PET-OMat-S (machine-learned potential) run on Hf2FeCoAl8 (I4/mmm) finished: bulk modulus = 115 GPa
MACE-MPA-0 (machine-learned potential) run on Ni2Al3In (Pn-3m) finished: bulk modulus = 93 GPa
PBEsol run on Sr6AsN (C2/m) finished: bulk modulus = 20 GPa
PET-OMAD-S (machine-learned potential) run on alpha-MgSO4, at 7.5 GPa finished: bulk modulus = 107 GPa; vs measured: MgSO4 (Cmcm): bulk modulus 64.11 GPa (neutron powder diffraction to 6.4 GPa at room temperature)
PET-OMat-S+D3(BJ) (machine-learned potential) run on K2SrCd2S4 (C2/m) finished: bulk modulus = 28 GPa
PET-OMat-S (machine-learned potential) run on MgIr3 (Imm2) finished: bulk modulus = 248 GPa
GAM run on BaInO6I (P312) finished: bulk modulus = 77 GPa
MACE-MPA-0 (machine-learned potential) run on AgAu3Sn (Cm) finished: bulk modulus = 93 GPa
SevenNet-0 (machine-learned potential) run on In2SnTe (I-42d) finished: bulk modulus = 37 GPa
PBEsol run on ordered PbGe0.5Si2.5 (P3m1) finished: bulk modulus = 62 GPa
PBEsol run on SrZrSO6 (P312) finished: bulk modulus = 109 GPa
PBEsol run on InBiTe2 (R3m) finished: bulk modulus = 31 GPa